Q: What does DFT-PBEsol give for LiTl in Fd-3m?
A: The volume is 21.2 Å³ per atom.
When LiTl (Pm-3m) is measured, the volume is 20.27 Å³/atom (diffraction).